Simulation summary

PBEsol gives BaAgInGa2 (space group Imm2) a lowest optical phonon at the zone centre (negative if imaginary) of 64.23 cm⁻¹, an electron-phonon coupling constant λ of 0.471 and an electrons' mean free path at 300 K of 7.725 nm.

OFR2 gives HfV2B6 (space group P6/mmm) a formation energy of -0.77 eV per atom.

optPBE-vdW gives KHI2 (space group R-3m, #166) a mean electron effective mass of 0.45 electron masses.

WC gives CdPbN2 (space group I-42d) a lowest optical phonon at the zone centre (negative if imaginary) of 82.21 cm⁻¹.

r2SCAN gives YBS3 (space group C2/m, #12) a hole mass (harmonic mean over directions) of 0.798 m_e.

r2SCAN predicts that Pb4Se2STe (space group Cmmm, #65) has a formation energy of -0.63 eV per atom.

SG4 gives Cu2HgSnSTe3 (space group Cm) (at 3 GPa) a volume of 25.7 Å³ per atom.

LDA predicts that 2H-WTe2 (space group P63/mmc, #194) (+2.4% biaxial strain in the (0001) plane, other dimensions held) has a calculated smallest direct gap of 0.852 eV.

PBEsol predicts that PbGe3Si2N8 (space group R-3m, #166) (remark: doubtful) has a mean electronic relative permittivity of 7.185, a mean lattice thermal conductivity at 300 K of 14.09 W/(m K), a lattice thermal conductivity across the c axis at 300 K of 12.38 W/(m K), a lattice thermal conductivity along the c axis at 300 K of 17.52 W/(m K), a mean lattice thermal conductivity at 300 K with a single isotope of each element of 14.37 W/(m K) and a long-wavelength refractive index (mean over directions) of 2.681.

As measured, unstrained HfO2 (phase not stated) has a band gap of 6.0 eV. HSE06 predicts that orthorhombic-II HfO2 (+1.2% biaxial strain in the (001) plane) has a calculated band gap of 5.05 eV.

PBEsol gives Hf2V3NbN6 (space group P-6m2) a density of states within about 0.4 eV of the Fermi level of 0.419 states/eV per atom, a shear modulus (Hill average) of 172.7 GPa, a Young's modulus (Hill average) of 436.9 GPa, an elastic constant C11 of 563.4 GPa, an elastic constant C12 of 177.8 GPa and an elastic constant C13 of 163.2 GPa.

PBEsol gives ZrPtIn (space group F-43m, #216) a bulk modulus of 134 GPa.

AM05 predicts that LuTl2InCl6 (space group R3, #146) (on the lattice of ScTl2InCl6) has a calculated smallest direct gap of 3.464 eV.

When MgTe (F-43m) is measured, the band gap is 3.6 eV. MVS predicts that MgTe (space group R-3m, #166) has a calculated smallest direct gap of 3.430 eV.

PBEsol predicts that Ir5Pt3 (space group P4/mmm, #123) (remark: without LO-TO splitting) has a highest zone-center phonon frequency of 201 cm⁻¹.

PET-OMat-S (machine-learned potential) predicts that Au5Si (space group P-62m) has a volume of 17.5 Å³ per atom.

vdW-DF2 gives Au2InGaTe4 (space group I-42m, #121) (remark: without LO-TO splitting) a highest zone-center phonon frequency of 163 cm⁻¹.

HSE06+D3(BJ) gives VWSe3Te (space group P3m1, #156) a calculated band gap of 0.28 eV.

MACE-MPA-0 (machine-learned potential) predicts that Ba3BeN2O (space group P4/mmm, #123) has a lowest optical phonon at the zone centre (negative if imaginary) of 51.88 cm⁻¹.

PET-OMat-S (machine-learned potential) gives BaCo2Sb2 (space group I4/mmm, #139) (on the lattice of BaRh2Sb2) (remark: without LO-TO splitting) a highest zone-center phonon frequency of 219 cm⁻¹.

In experiments on SiPt (Pnma), the volume is 14.95 Å³/atom (diffraction). HSE06 gives SiPt (space group Pm-3m, #221) a volume of 14.2 Å³ per atom.

optPBE-vdW gives La2Ni2Zn (space group C2/m, #12) a density of states within about 0.4 eV of the Fermi level of 0.863 states/eV per atom.

PBE0 predicts that InAl5N4As2 (space group R3, #146) has a calculated band gap of 2.09 eV.

PET-OMAD-S (machine-learned potential) predicts that Ga2Al3N5 (space group R3m) (-1.2% biaxial strain in the (0001) plane) has a mean lattice thermal conductivity at 300 K of 130.5 W/(m K), a lattice thermal conductivity across the c axis at 300 K of 158.3 W/(m K) and a mean lattice thermal conductivity at 300 K with a single isotope of each element of 139.5 W/(m K).